Calculated properties

formula; space group; functional; ΔE_f [eV/atom]; lab value
YNi4In; P63mc; r2SCAN; -0.34; -
LaMo6Se8; R-3; r2SCAN; -0.89; -
K7Sc15S18; R-3; r2SCAN+rVV10; -1.86; -
Sc2HfPt3SnSb2; I-4m2; r2SCAN+rVV10; -1.22; -
Au2GaGe3As; Fmm2; r2SCAN; -0.04; -
Ta2MoO6; C2/m; r2SCAN+U; -2.72; -
Mn2TiO6; P42/mnm; r2SCAN+U; -2.31; -
InSbSe3; R-3; r2SCAN+rVV10; -0.39; -
ordered Cd0.0625Zn0.9375; P-6m2; r2SCAN; 0.03; -
RhPdZnIn; F-43m; r2SCAN+rVV10; -0.53; -
Zr3Al2Si; Pnma; r2SCAN; -0.68; -
ordered Cs0.5Na0.5Ta13Bi2; P4mm; r2SCAN+rVV10; -0.01; -
Ag4Zn7Al4GeTe16; P-4; HSE06; -0.49; -
Fr2AgVSe4; Fddd; r2SCAN+rVV10; -1.01; -
Zn2Te3O8; C2/c; HSEsol; -1.23; formation enthalpy -1722 kJ/mol (powder, 298.15 K, acid-solution calorimetry in 5 N HCl)
Mg2Co2NiSi; Cmcm; PBEsol; -0.33; -